First-principles data

| Formula | Symmetry | System | measured | Functional | Remark | Result |
|---|---|---|---|---|---|---|
| AgBa$_{2}$ReO$_{6}$ | Fm$\bar{3}$m | - | - | SCAN | - | theoretical band gap 1.01 eV |
| Cs$_{2}$La$_{2}$ZnCdSe$_{6}$ | Amm2 | - | - | PBEsol | - | energy of formation -1.42 eV/atom |
| Mg2ScAg | P4mm | - | - | WC | - | density of states within about 0.2 eV of the Fermi level 0.601 states/eV per atom; mean Fermi velocity 4.512 10⁵ m/s |
| ZrMoRu | I4mm | - | - | LDA | doubtful: it includes the strain energy of another functional's geometry | energy of formation -0.07 eV/atom |
| MgAgAl$_{4}$ | C2/m | - | - | HSE06 | - | volume 17.4 Å³/atom |
| MgO2 | Pa-3 | -3% uniaxial strain along [001] | - | PBEsol | - | lowest optical phonon at the zone centre (negative if imaginary) 212.5 cm⁻¹ |
| Ca$_{2}$PtO$_{4}$ | Cmmm | - | - | r2SCAN | - | energy of formation -2.21 eV/atom |
| AlB2-type scandium diboride | - | - | a = 3.146, c = 3.517 Å (AlB2 type), density = 3.67 g/cm³ (hexagonal) | r2SCAN | - | lattice constant a 3.142 Å; lattice constant c 3.527 Å; density 3.666 g/cm³; mean distance to the nearest neighbour 2.053 Å; mean distance from Sc to its 12 nearest neighbours 2.530 Å |
| Fr$_{2}$NaTlF$_{6}$ | Fm$\bar{3}$m | - | - | r²SCAN+D4+SOC | - | energy of formation -2.67 eV/atom |
| AlBN2 | Cm | +1% biaxial strain in the (010) plane | - | r²SCAN+rVV10 | - | energy relative to the unstrained cell 2.587 meV/atom; mean in-plane stress, positive in tension 5.135 GPa |
| TaZrCN | R3m | - | - | r2SCAN | - | resistivity from phonons at 300 K (in the basal plane) 17.49 μΩ cm; resistivity from phonons at 300 K (along c) 29.28 μΩ cm; electron-phonon coupling constant λ 0.713; electrons' mean free path at 300 K 4.781 nm |
| PdCoO$_{2}$ delafossite | - | under uniaxial strain of +0.75% in the [1$\bar{1}$00] direction | - | r2SCAN | - | volume 10.3 Å³/atom |
| ScRh2Si2 | I4/mmm | - | - | HISS | - | density of states within about 0.2 eV of the Fermi level 0.307 states/eV per atom |
| Cu3Au-type PtCu$_{3}$ | - | +2.4% equibiaxial strain in (001) | - | HSE06 | - | volume 12.9 Å³/atom |
| CdHg$_{2}$Zn$_{2}$Se$_{5}$ | I$\bar{4}$m2 | - | - | r2SCAN | - | lattice constant a 4.194 Å; lattice constant c 30.15 Å; density 6.509 g/cm³; mean distance to the nearest neighbour 2.563 Å; shortest distance from Hg to its first shell of neighbours 2.661 Å; longest distance from Hg to its first shell of neighbours 2.663 Å |
| InGeGaTe3 | Fmm2 | - | - | HSE06 | - | theoretical band gap 0.00 eV |
| KLi$_{6}$BiO$_{6}$ | R$\bar{3}$m | - | volume = 10.65 Å³/atom (293 K, diffraction) | AM05 | - | volume 11.0 Å³/atom |
| SrRu2S4O2 | C2 | +2% biaxial strain in the (001) plane | - | r2SCAN | - | volume 19.2 Å³/atom |
| RhGaS | Pmn21 | - | - | PET-OMat-S (machine-learned potential) | - | lowest optical phonon at the zone centre (negative if imaginary) 86.22 cm⁻¹ |
| GaAlB$_{2}$N$_{4}$ | R3m | - | - | LDA | - | theoretical band gap 2.66 eV |
| Y6P3TeS2 | C2/m | +3.38% shear strain between [100] and [010] | - | LDA | - | density of states within about 0.4 eV of the Fermi level 0.319 states/eV per atom; energy relative to the unstrained cell 5.029 meV/atom; shear stress 2.157 GPa |
| ZrSSe | P3m1 | - | - | rev-vdW-DF2 | - | volume 23.9 Å³/atom |
| Hf2Ta2CN2 | Imm2 | - | - | r2SCAN | - | density 14.17 g/cm³; mean distance to the nearest neighbour 2.184 Å; lattice constant a 4.423 Å; lattice constant b 4.531 Å; lattice constant c 8.878 Å; mean distance from the Ta site to its first shell of neighbours 2.216 Å |
| MgAlGaSnAs4 | I-4 | at 3 GPa | - | r2SCAN | - | lowest optical phonon at the zone centre (negative if imaginary) 70.96 cm⁻¹ |